Simulation summary

formula  symmetry  system  measured  theory  remark  result
Ti$_4$Nb$_2$Mo  -  (001)-oriented film, ~12 Å thick ({11-20} of the parent hexagonal lattice), outermost Nb replaced by Ta  -  PBEsol  -  mean distance to the closest neighbouring atom 2.619 Å; distance between the outermost atomic planes 10.69 Å; distance from a substituted site to the nearest host atom in the film 2.552 Å
ordered ZrS$_{1.5}$Se$_{0.5}$  C2/m  freestanding sheet, N = 2 layers  -  HSE06+D3  -  electron affinity 5.1 eV
CuInSn$_2$(110) surface  P4/mmm  6.8 Å thick film  -  r2SCAN+SOC  -  electron work function 4.3 eV
Zr$_3$Fe  P4/mmm  -  -  TM  doubtful: it includes the strain energy of another functional's geometry  formation energy per atom -0.1 eV per atom
Cs2MoCl4Br2  I4/mmm  Rb substituting for Cs, 1 in 8  -  r2SCANh  -  calculated energy gap between occupied and unoccupied states 1.106 eV; net spin magnetization integrated over the cell 8 Bohr magnetons; maximum site-projected spin moment 1.525 Bohr magnetons
VPt$_3$S$_4$Se$_4$  Pm  freestanding sheet, 1-layer  -  rVV10  -  maximum site-projected spin moment 1.089 Bohr magnetons
ScCoZn  P31m  Ir substituting for Co (next to 6 Sc and 3 Zn), 1 in 9  -  r2SCAN+rVV10  -  substitution energy -1.6 eV
YRhIn(10$\bar{1}$0) surface  P$\bar{6}$2m  12.8 Å thick film  -  r2SCAN  -  γ$_{surf}$ 1.4 J/m2
MnNi$_2$Zn(110) surface  Fm$\bar{3}$m  8.0 Å thick film  -  r2SCAN  -  total magnetic moment per atom 1.2 Bohr magnetons per atom
LuCuSi  P6$_3$/mmc  calcium at the lutetium position (CaLu), 1 of 8 replaced  -  HSE06  -  D(E) averaged from about 0.4 eV below to about 0.4 eV above E$_F$ 0.169 states/eV per atom
Sn$_2$Si$_5$C(010) surface  Cm  9.6 Å thick film  -  r2SCAN+SOC  -  electron work function 4.9 eV
Ca$_2$Al$_2$O$_5$  Ima2  palladium at the calcium position (PdCa), x_Pd = 12.5%  -  MVS  -  net spin magnetization integrated over the cell 1.998 Bohr magnetons; maximum site-projected spin moment 1.452 Bohr magnetons
SrBi$_2$S$_4$  Cmcm  arsenic at the sulfur position (AsS) (next to 4 Bi), 1 of 16 replaced  -  TM  -  net spin magnetization integrated over the cell 1 Bohr magnetons
Co$_3$PdNi  R3m  -  -  r2SCAN  -  compression modulus 206 GPa
B2Si2Ge2AsP  P-4  -  -  PET-OMat-S (machine-learned potential)  -  arithmetic mean of the Voigt and Reuss shear moduli 76.55 GPa; VRH Young's modulus 183.8 GPa; elastic stiffness constant C$_{11}$ 182.5 GPa; elastic stiffness constant C$_{12}$ 62.99 GPa; elastic stiffness constant C$_{13}$ 62.79 GPa; elastic stiffness constant C$_{33}$ 177.6 GPa
Rb4AuICl2  P2/m  neutral Au vacancy, 32-atom cell  -  r2SCAN  -  net spin magnetization integrated over the cell 1 Bohr magnetons; maximum site-projected spin moment 0.017 Bohr magnetons
Ru$_2$IrCo  P$\bar{6}$m2  -  -  PBEsol  -  D(E) averaged from about 0.4 eV below to about 0.4 eV above E$_F$ 1.069 states/eV per atom; degree of spin polarisation around E$_F$ 0.55 %; maximum site-projected spin moment 0.981 Bohr magnetons
ThZn4  I4/mmm  (100) surface, 4.2 Å film  -  r2SCAN  -  electron work function 4.2 eV
MgLu$_2$TiO$_6$(11$\bar{2}$0) surface  R$\bar{3}$  10.9 Å thick film  -  HSE06  -  electron affinity 2.1 eV
GdRu$_4$Sn$_6$(001) surface  I$\bar{4}$2m  9.8 Å thick film  -  r2SCAN  doubtful: it includes the strain energy of another functional's geometry  γ$_{surf}$ 1.5 J/m2
Yb2Au3Sn2  C2/m  neutral Yb vacancy (next to 7 Au, 6 Sn and 1 Yb), 42-atom cell  -  SOGGA  doubtful  D(E) averaged from about 0.4 eV below to about 0.4 eV above E$_F$ 0.387 states/eV per atom
Mn3Fe3Ni  R3m  neutral Fe vacancy (next to 6 Fe, 5 Mn and 3 Ni), 28-atom cell  -  r2SCAN  doubtful: the cell may not be fully relaxed  D(E) averaged from about 0.4 eV below to about 0.4 eV above E$_F$ 0.755 states/eV per atom; degree of spin polarisation around E$_F$ -46.60 %; net spin magnetization integrated over the cell 75.64 Bohr magnetons; maximum site-projected spin moment 3.697 Bohr magnetons
YMg$_7$C$_8$N$_{16}$  C2/m  close dopant pair  -  r2SCAN  -  minimum distance between the two yttrium atoms 3.212 Å
SrCuSn$_2$  Cmcm  -  volume 25.24 Å³/atom (diffraction)  PBEsol  -  cell volume per atom 25 Å^3/atom
SrMg$_2$O$_3$(010) surface  Immm  6.2 Å thick film  -  HISS+SOC  -  calculated E$_g$ (direct) 4.047 eV
YRhPtSi$_2$  Cmme  lutetium at the yttrium position (LuY), 1 of 6 replaced  -  r2SCAN  -  D(E) averaged from about 0.4 eV below to about 0.4 eV above E$_F$ 0.320 states/eV per atom
Sn$_2$PtS$_3$Se$_3$  P3m1  antimony at the tin position (SbSn) (site 2 of 2), 1 of 8 replaced  -  r2SCAN+rVV10  doubtful: the moment doesn't fit the electron count, so bands are partly filled on this k-mesh  net spin magnetization integrated over the cell 0.556 Bohr magnetons; maximum site-projected spin moment 0.085 Bohr magnetons
HfZr$_3$Nb(010) surface  P$\bar{1}$  14.0 Å thick film  -  r2SCAN+SOC  -  electron work function 3.7 eV
CoPt  -  (10$\bar{1}$0)-oriented film, thickness ~9 Å, Pd replacing the outermost Pt atoms  -  PBEsol  -  electron work function 5.2 eV
CoPt$_3$Se$_8$  R$\bar{3}$m  freestanding sheet, 1-layer  -  SG4  -  electron work function 5.3 eV
CaHgBr2  R-3m  (11-20) surface, 6.2 Å film  -  r2SCAN  -  ionization potential (IP) 5.6 eV
BiIn$_2$SbTe$_6$  Pm  freestanding sheet, 1-layer  -  r2SCAN+D3(BJ)  doubtful  ionization potential (IP) 5.1 eV